La1 Os1 Si3 (I4mm, No. 107) was studied in MACE-MPA-0 (machine-learned potential), where its volume per atom equals 19 Å^3/atom.
Within GW (G₀W₀@HSE06), Ba1 O3 Pd1 (P6$_3$mc, No. 186) is found to have a calculated VBM–CBM gap of 3.9 eV.
full-Heusler FeCo$_2$Ga (under uniaxial strain of +1.5% in the [111] direction, other dimensions fixed) was studied in LDA, where its calculated VBM–CBM gap equals 0.0 eV. When unstrained FeCo2Ga (Fm-3m) is measured, the band gap is 0 eV (metallic, no gap).
Hg2Pb2AsP2Sb (C2) (on the lattice of Cd2Pb2AsP2Sb) was studied in r²SCAN+rVV10, where its D(E) averaged from about 0.2 eV below to about 0.2 eV above E$_F$ equals 0.087 states/eV per atom.
Cl4 Na1 O1 V1 (C2, No. 5) (constrained to the NaTaOCl$_4$ lattice) was studied in DD-r²SCANH+SOC, where its calculated VBM–CBM gap equals 3.4 eV.
Within HSE06, Al3 Cu1 Fe2 (P4/mmm, No. 123) is found to have a calculated VBM–CBM gap of 0.0 eV.
Within LDA, Pt4 Sb4 Sc3 Y1 (P$\bar{4}$3m, No. 215) is found to have a K$_0$ of 129 GPa.
Within HSE06, ordered Ta$_{0.75}$Nb$_{0.25}$W (P4/mmm, No. 123) is found to have a volume per atom of 17 Å^3/atom.